DFT results

compound	symmetry	system	functional	theoretical energy band gap [eV]	experiment
cubic AlCo2Fe	#225	-3.6% axial strain along [001] at fixed cross-section	hybrid DFT (HSE06)	0.00	-
Nb4Ir4Ga2BiSb	I-4	-	HSEsol	1.02	-
Ag2ZnSnS4	I-4	at 8 GPa	hybrid DFT (HSE06)	1.82	-
trigonal Al2CaGe2O8	#147	-	hybrid DFT (HSE06)	5.68	-
scheelite lanthanum niobate	-	-	DFT (PBEsol)	4.14	LaNbO4 (monoclinic fergusonite, C2/c): band gap = 4.35 eV (powder, UV-vis diffuse reflectance)
tetragonal C2SiTi	#115	under 1.5 GPa	DFT (PBEsol)	0.36	-
triclinic C2N2PbS2	#2	-	rVV10	2.70	-
cubic FeNb3	#225	-	DFT (r2SCAN)	0.00	-
trigonal Al2C4Nb5Ti	#156	-	optB88-vdW	0.00	-
HfPd2	P6/mmm	-	HISS	0.00	-
trigonal C2Mo3Sn2Ti	#156	-	DFT (PBEsol)	0.00	-
monoclinic Ga2In3P2Sb3	#5	under biaxial strain of -1.6% in the (010) plane	evGW@r²SCAN	0.95	-